According to HSE06+D3, C8H6S2 (P21/c) (+0.75% uniaxial deformation along [001]) has an a of 8.479 Å, a length of lattice vector b of 5.814 Å, a c of 8.240 Å, a density of 1.443 g/cc, a nearest-neighbor distance averaged over all atoms of 1.195 Å and a smallest first-neighbour distance of hydrogen of 1.079 Å. Experiment gives C8H6S2 (P21/c) a = 7.734, b = 5.729, c = 8.933 Å (single crystal, 133 K, single-crystal X-ray diffraction, on the paper's own axes). At the HSE06 level, Mg3Lu4Al (P4/mmm) shows an average volume per atom of 25.0 A^3/atom. At the SevenNet-l3i5 (machine-learned potential) level, BiHfO6Sr2 (P21/c) shows an incompressibility of 131 GPa. According to PBEsol, CdS2Se2Zn3 (Pmm2) has an average volume per atom of 22.0 A^3/atom. According to r²SCAN, CsH3Sr (Pm-3m) has a calculated direct band gap of 3.248 eV. According to r²SCAN, InPb2 (I4/mmm) has an incompressibility of 42 GPa. At the GW (G₀W₀@r²SCAN) level, Ag2SiS3 (P21/c) (+3% uniaxial strain along [010]) shows a calculated energy band gap of 2.48 eV. At the r²SCAN level, CrMg3 (I4/mmm) shows an average volume per atom of 20.7 A^3/atom. At the r²SCAN+D3(BJ) level, C29H23OP (Cc) (under 2 GPa pressure) (remark: doubtful: the cell isn't fully relaxed) shows an average volume per atom of 8.8 A^3/atom. In experiments on C29H23OP (Cc) at ambient pressure, the volume is 10.57 Å³/atom (273 K, diffraction). At the r²SCAN level, N2Se2Sr5 (C2/m) ((001) in-plane biaxial strain of +3%, no out-of-plane cell relaxation) shows a CBM effective mass of 0.26 m0. At the PBEsol level, Sr2Cu2O5 (Pbam) (-2% uniaxial strain along [001]) shows a density of electronic states g(E) within roughly 0.4 eV on either side of the Fermi level of 0.475 states/eV per atom, a strain energy Es of 2.277 meV/atom and a σ (uniaxial, tension positive) of -3.416 GPa. According to r²SCAN, GeSi6SnSr4Zn8 (I-42m) (under 5 GPa pressure) has an a of 5.993 Å, a c of 20.77 Å, a density of 5.492 g/cc, a nearest-neighbor distance averaged over all atoms of 2.604 Å, a smallest first-neighbour distance of zinc of 2.374 Å and a longest Zn–neighbour distance in the first coordination sphere of 2.646 Å. According to PBEsol, Cu14GeMn (P4/mmm) has a vt (polycrystal) of 2.358 km s⁻¹ and a Debye characteristic temperature from elastic data of 348.1 K. According to HSE06, CoGaNiRu (F-43m) has a calculated energy band gap of 0.00 eV. At the r²SCAN+D3(BJ)-ATM level, C6H9N3S2 (P21) ((001) in-plane biaxial strain of -2.4%) shows a CBM effective mass of 2.79 m0. At the SCAN+rVV10 level, Ti7W6 (R-3m) (remark: doubtful: it includes the strain energy of another functional's geometry) shows an E_form of 0.03 eV atom⁻¹. At the MACE-MPA-0 (machine-learned potential) level, AlFe6Ga2 (C2/m) shows a minimum optical phonon frequency ω_min at the Γ point (imaginary modes negative) of 35.93 cm-1. According to LDA, GeHgTe4Zn2 (C2/m) has a calculated energy band gap of 0.00 eV. According to r²SCAN, Ba2Bi2Sn (Ibam) (fixed Ba2ZnBi2 cell) has a density of electronic states g(E) within roughly 0.2 eV on either side of the Fermi level of 0.466 states/eV per atom. According to r²SCAN, Ti2ZnN (P63/mmc) (+3.38% shear strain between [0001] and [11-20]) has a density of electronic states g(E) within roughly 0.2 eV on either side of the Fermi level of 0.498 states/eV per atom, a strain energy Es of 4.151 meV/atom and a shear stress of 2.975 GPa. According to HSE06, CaMgP4Sn2 (I-4) has an average volume per atom of 26.8 A^3/atom. At the r²SCAN+rVV10 level, In2NiPd (Pmm2) ((001) in-plane biaxial strain of +1%) shows an average volume per atom of 16.3 A^3/atom. At the rMS-RPBEl level, AgPt2 (I4/mmm) shows a calculated energy band gap of 0.00 eV. According to HSE06+D3, Ca2Cl6Pb (P-31m) has a calculated energy band gap of 5.10 eV. According to MS1, HfIr6Ta (Fm-3m) (remark: doubtful: it includes the strain energy of another functional's geometry) has an E_form of -0.77 eV atom⁻¹. At the PBEsol level, GaIn3Sb4 (I-42m) (+1% uniaxial deformation along [110]) shows an average volume per atom of 33.2 A^3/atom. At the MACE-MPA-0 (machine-learned potential) level, CoNiSn (P-62m) shows an E_form of 0.10 eV atom⁻¹. According to WC, Br5CsNiRb (Imm2) has a magnetization M of 0.12 μB/atom. According to SevenNet-0 (machine-learned potential), Cu2HgS2Se2Sn (Fmm2) ((001) in-plane biaxial strain of +0.8%) has an average volume per atom of 23.8 A^3/atom. At the HSE06 level, CsF6KTe (P312) (under +3.6% shear between [0001] and [11-20]) shows a nearest-neighbor distance averaged over all atoms of 2.244 Å, a smallest first-neighbour distance of potassium of 2.664 Å and a longest K–neighbour distance in the first coordination sphere of 2.680 Å. At the PET-MAD-S 1.6+D3(BJ) (machine-learned potential) level, AsFS3 (Pc) shows an incompressibility of 10 GPa. According to HSE06, Co2Fe5Pt (R3m) ((0001) in-plane biaxial strain of +4.5%, no out-of-plane cell relaxation) has a magnetization M of 2.51 μB/atom.